Calculations on CuSiZr (P4/nmm) with DFT-r2SCAN yield an electrical resistivity at 300 K of 11.9 uOhm cm.
Calculations on KHg2-type Al2Sr with DFT-PBEsol yield an electrical resistivity at 300 K of 28.1 uOhm cm.
With DFT-r2SCAN, we obtain for NOY2 (R-3m) an electrical resistivity at 300 K of 14.9 uOhm cm.
Calculations on Zr2NiPt5 (P4/mmm) with DFT-r2SCAN yield an electrical resistivity at 300 K of 15.0 uOhm cm.
Calculations on CaZr2N3 (P-3m1) with DFT-PBEsol yield an electrical resistivity at 300 K of 37.7 uOhm cm.
With DFT-PBEsol, we obtain for InLiMg4 (Cmmm) an electrical resistivity at 300 K of 8.1 uOhm cm.
With DFT-r2SCAN, we obtain for Mo3P2S2 (R3m) an electrical resistivity at 300 K of 30.5 uOhm cm.
Calculations on Ga3Zr (Pm-3m) with DFT-PBEsol yield an electrical resistivity at 300 K of 12.4 uOhm cm.
Calculations on Be3CuLiMg (R3m) with DFT-r2SCAN yield an electrical resistivity at 300 K of 8.1 uOhm cm.
With DFT-r2SCAN, we obtain for AuBe5-type Cu5Lu an electrical resistivity at 300 K of 23.4 uOhm cm.
Calculations on CCe2N2Ru (Immm) with DFT-r2SCAN yield an electrical resistivity at 300 K of 23.2 uOhm cm.
With DFT-r2SCAN, we obtain for C2SiZr3 (P63/mmc) an electrical resistivity at 300 K of 31.9 uOhm cm.
Calculations on LiPd (P-6m2) with DFT-r2SCAN yield an electrical resistivity at 300 K of 3.0 uOhm cm.
Calculations on As2ScY (P4/mmm) with DFT-PBEsol yield an electrical resistivity at 300 K of 23.5 uOhm cm.
With DFT-r2SCAN, we obtain for CsCl-type PdSc an electrical resistivity at 300 K of 10.8 uOhm cm.
With DFT-PBEsol, we obtain for AuGeSc (P63mc) an electrical resistivity at 300 K of 53.1 uOhm cm. Experiment gives it a resistivity of 60 μΩ cm (polycrystal, 300 K).